Simulation summary

La4Al2O [#139] by HSE06 -> bulk modulus B 56 GPa
TiMo2TaSi4 [Pmm2] by r²SCAN -> longest Si bond length in the first coordination shell 3.115 Å
Sb3Al2AsN2P2 [#8] by PET-OMAD-S (machine-learned potential) -> bulk modulus B 33 GPa
AlB4N5 [#82], under 4 GPa by PBEsol+D3(BJ) -> theoretical direct gap Eg,dir 4.529 eV
W3Ta [#123] by HSE06 -> electronic density of states near the Fermi level (within about 0.2 eV) 0.282 states/eV per atom, avg. Fermi velocity vF 9.039 10⁵ m/s
Fe6Ni3SiGe2 [Imm2] by HSE06 -> formation energy -0.2 eV atom⁻¹
CsKAl2Pb2 [#99] by AM05 (remark: doubtful) -> electronic density of states near the Fermi level (within about 0.2 eV) 0.134 states/eV per atom
lithium thiogallate [#122] by HSE06 -> theoretical E_gap 4.2 eV [experiment: LiGaS2 (Pna21): optical gap = 4.02 eV (at 80 K, from a Tauc plot of absorption, on a single crystal)]